Calculated properties

At the DFT-PBEsol level, Sc2MnNi3 (space group Cmmm) shows a volume per atom of 13.9 Å3/atom.
According to hybrid DFT (HSE06), LaAu4Cd3 intermetallic (space group P4/mmm, #123) has a volume per atom of 23.7 Å3/atom.
According to DFT-PBEsol, InZnVF6 (indium zinc vanadium fluoride) (space group P312, #149) (without spin polarization) has an energy relative to the solution obtained from ferromagnetic initial spins of 930.7 meV per V atom.
At the PET-OMAD-S (machine-learned potential) level, ordered In2CS0.5Te0.25Se0.25 (space group Imm2, #44) shows an E_form of 0.48 eV atom⁻¹.
At the PBEsol+DMFT level, Ni2Cu4Al intermetallic (space group R3m, #160) shows a highest long-lived on-site d-electron moment in the paramagnetic (PM) phase of 0.230 μ_B, a largest unscreened (instantaneous) d-shell local moment of 1.001 μ_B and a quasiparticle mass enhancement of 1.536.
According to hybrid DFT (HSE06), CaLaAlSn intermetallic (space group Amm2, #38) has a density of states within about 0.2 eV of the Fermi energy of 0.406 states/eV per atom, a mean Fermi speed of 3.928 10⁵ m/s, a Voigt–Reuss–Hill shear modulus of 31.12 GPa, a Hill Young's modulus E_H of 77.02 GPa, a polycrystalline Poisson's ratio ν (Hill average) of 0.238 and an isotropic aggregate V_P of 4.502 km/s.
At the TPSSh level, xenon (space group Im-3m, #229) (at 1.5 GPa) shows a calculated minimum direct band gap of 7.461 eV. Measurements on Xe (Fm-3m) at ambient pressure find a band gap of 9.33 eV (limit of the j=3/2 exciton series).
At the DFT (r2SCAN) level, Y3Au2Ag3 intermetallic (space group P-62m, #189) shows a volume per atom of 22.7 Å3/atom.
According to DFT (r2SCAN), Ta4CrW3N4 (tantalum chromium tungsten nitride) (space group I4mm, #107) (under biaxial strain of -1.5% in the (001) plane) has a volume per atom of 11.9 Å3/atom.
At the DFT (r2SCAN) level, SrPt2PbGe (strontium platinum lead germanide) (space group P4/nmm, #129) shows a calculated electronic band gap of 0.00 eV.
According to PBEsol+DMFT, Ta7Co (space group Pm-3) (+1.5% biaxial strain in the (001) plane) has a highest long-lived on-site d-electron moment in the paramagnetic (PM) phase of 0.211 μ_B, a largest unscreened (instantaneous) d-shell local moment of 1.559 μ_B and a quasiparticle mass enhancement of 1.068.
At the DFT (LDA) level, Hf2Co3Ni4 intermetallic (space group C2/m, #12) (remark: doubtful: it includes the strain energy of another functional's geometry) shows an E_form of -0.45 eV atom⁻¹.
According to PET-OMat-S (machine-learned potential), chalcopyrite zinc tin arsenide (space group I-42d, #122) (under biaxial strain of +0.75% in the (001) plane) has an E(ε) − E(0) of 0.664 meV atom⁻¹ and an average in-plane stress (σ_xx + σ_yy)/2 (tensile > 0) of 0.529 GPa.
At the WC level, Co2FeAl (space group Fm-3m) (+2.4% biaxial strain in the (110) plane) shows a net magnetization of 1.24 μ_B/atom. In the lab, unstrained Co2FeAl (Fm-3m) shows a saturation moment per atom of 1.24 μB (bulk).
According to DFT (r2SCAN), ordered Ba0.5Sr0.5SnSe2 (space group P2/m, #10) has a lattice constant a of 7.687 Å, a unit-cell edge length b of 4.434 Å, a length of lattice vector c of 7.688 Å, a density ρ of 5.229 g/cm³, a mean nearest-neighbour distance of 3.096 Å and a ∠(a, c) of the conventional cell of 109.4 °.
According to HSEsol, Mn6GaGe (space group P4/mmm) (+2% biaxial strain in the (100) plane) (remark: doubtful) has a volume per atom of 15.9 Å3/atom.
According to PET-OMat-S+D3(BJ) (machine-learned potential), C16H12N8Te2 (space group P-1, #2) (remark: without LO-TO splitting) has a highest Γ-point phonon frequency of 3135 cm⁻¹.
According to evGW0@r2SCAN, SnRb2Cl4I2 (space group I4/mmm, #139) has a calculated minimum direct band gap of 3.939 eV and a median optical transition energy E_med of 10.77 eV.
At the DFT (r2SCAN) level, UH2O4 (space group Cmce, #64) (biaxially strained by +3% in the (100) plane, cell otherwise fixed) (remark: without LO-TO splitting) shows a highest Γ-point phonon frequency of 3608 cm⁻¹.
According to DFT-PBEsol, Ti10Zn8GaGe (titanium zinc gallium germanide) (space group I4/mmm, #139) has a volume per atom of 14.9 Å3/atom.
At the DFT (LDA) level, Cs3Cu2I (space group P4/mmm) shows a volume per atom of 36.3 Å3/atom.
At the DFT (LDA) level, Mn3ZnC2 (manganese zinc carbide) (space group P63/mmc, #194) (ferromagnetic) (remark: doubtful: it includes the strain energy of another functional's geometry) shows an E_form of 0.03 eV atom⁻¹.
At the MACE-MPA-0 (machine-learned potential) level, ordered La2PtPdAs1.5P0.5 (space group C2, #5) (under biaxial strain of +2% in the (001) plane) shows a volume per atom of 22.9 Å3/atom.
At the DFT (r2SCAN) level, wurtzite cadmium telluride (space group P63mc, #186) shows a CBM effective mass of 0.09 m_e. Experiment gives CdTe (zincblende, F-43m) an electron mass of 0.11 m_e (300 K).
According to DFT (r2SCAN), Sc2Ni9Ga intermetallic (space group P4/mmm, #123) (remark: doubtful: it includes the strain energy of another functional's geometry) has an E_form of -0.34 eV atom⁻¹.
At the DFT (r2SCAN) level, tantalum diarsenide (space group C2/m, #12) (+1.5% uniaxial strain parallel to [010]) shows a longest Ta–neighbour distance in the first coordination sphere of 3.473 Å and a mean transverse strain ε_trans of -0.294 %.
At the SevenNet-0 (machine-learned potential) level, CoNi5 intermetallic (space group P-62m, #189) shows a Voigt–Reuss–Hill shear modulus of 83.21 GPa, a Hill Young's modulus E_H of 221.8 GPa, a C11 of 343.3 GPa, a C12 of 182.5 GPa, a C13 of 136.1 GPa and a C33 of 391.8 GPa.
At the DFT-PBEsol level, Sc4Pt3Zn intermetallic (space group P4/mmm, #123) shows a compression modulus of 129 GPa.
According to HSE12s, AuLa2LiO2S2 (space group P-4m2, #115) has a calculated electronic band gap of 2.50 eV.
At the hybrid DFT (HSE06) level, ordered YPt2In0.5Ga0.5 (space group P-3m1, #164) shows a calculated electronic band gap of 0.00 eV.
At the DFT-PBEsol level, lead zirconate (space group R-3, #148) shows a calculated electronic band gap of 2.88 eV.
At the AM05 level, PdInF6 (space group P-1) (-1.2% uniaxial strain along [100]) (remark: doubtful: the average over energy may be far from the value at the Fermi level itself, and can even change the other way) shows a density of states within about 0.2 eV of the Fermi energy of 0.605 states/eV per atom.